Compound  Symmetry  System  Theory  Remark  Result  observed
YScO3  Pnma  -1% uniaxial strain along [001]  LDA  -  theoretical min. direct gap 4.448 eV  -
K4Cu2PSb  Amm2  -  PBEsol  -  theoretical min. direct gap 1.163 eV  -
AlAgMgTe3  #8  -  evGW0@PBEsol  -  theoretical min. direct gap 1.850 eV  -
NaIF6  #166  -  HSEsol  -  theoretical min. direct gap 4.983 eV; median ħω of optical transitions 9.159 eV  -
LiAs3O8  #12  (001)-plane biaxial strain: +3%  DD-r2SCANH  -  theoretical min. direct gap 3.859 eV  -
high quartz (SiO2)  -  -  HSE06@PBE  -  theoretical min. direct gap 7.726 eV  SiO2 (P42/mnm): optical gap = 8.75 eV (single crystal, 290 K, optical absorption threshold)
TiPbGeO5  #15  -  TPSSh  -  theoretical min. direct gap 2.788 eV  -
H6SeSBr2  #160  (0001)-plane biaxial strain: -0.5%  HSE06+D3  -  theoretical min. direct gap 5.583 eV; mh* (harmonic average over directions) 0.798 m₀  -
HfCa2S4  #55  fixed Sr2HfS4 cell  mBEEF  -  theoretical min. direct gap 2.184 eV  -
ZrS2  P63mc  on the lattice of ZrSe2  HSE06+D3(BJ)  -  theoretical min. direct gap 2.454 eV; Hill shear modulus 18.63 GPa; E_VRH 43.38 GPa; elastic stiffness coefficient c11 120.4 GPa; elastic stiffness coefficient c12 17.16 GPa; elastic stiffness coefficient c13 -0.28 GPa  -
C4H5N3O5  #2  (001)-plane biaxial strain: +1.5%  DSH  -  theoretical min. direct gap 5.670 eV  -
Zn2Pb3S2Te3  #44  -  PBEsol  doubtful: the gap is so narrow that the bands may be crossed or inverted  theoretical min. direct gap 0.490 eV  -
1T-HfS2  -  uniaxially strained by +2% along [0001]  LDA  -  theoretical min. direct gap 1.803 eV  -
kesterite ZnCu2GeSe4  -  -  HSE06  -  theoretical min. direct gap 1.188 eV  band gap = 1.38 eV (powder, diffuse reflectance)
Sn4Pb4SeTe7  #160  pressurized to 6 GPa  r2SCAN  -  theoretical min. direct gap 0.217 eV  -
RbSeO4F  #2  -  HSE06  -  theoretical min. direct gap 5.314 eV  -
CdPbF4  #12  fixed PbCuF4 cell  optPBE-vdW  -  theoretical min. direct gap 3.780 eV  -
In2GeF4  I4/mmm  -  HSE06  -  theoretical min. direct gap 2.500 eV; median ħω of optical transitions 4.412 eV  -
wurtzite AlN  -  shear strain of +2.25% between the [11-20] and [1-100] directions  LDA  -  theoretical min. direct gap 4.290 eV  unstrained AlN (wurtzite, P63mc): band gap = 6.2 eV (298 K)
InSH  #6  -  HSE06+D3  -  theoretical min. direct gap 2.621 eV  -
PtSrO3  #74  -  HSE06  -  theoretical min. direct gap 1.397 eV  -
AuLi3I4  #38  fixed Li3AgI4 cell  rev-vdW-DF2  -  theoretical min. direct gap 1.546 eV  -
BeZn2Se2Te  P3m1  +2.25% biaxial strain in the (10-10) plane, other dimensions held  DD-r2SCANH  -  theoretical min. direct gap 1.634 eV  -
C6H4ClNO  #4  pressurized to 1.5 GPa  r2SCAN+D4  -  theoretical min. direct gap 1.096 eV  -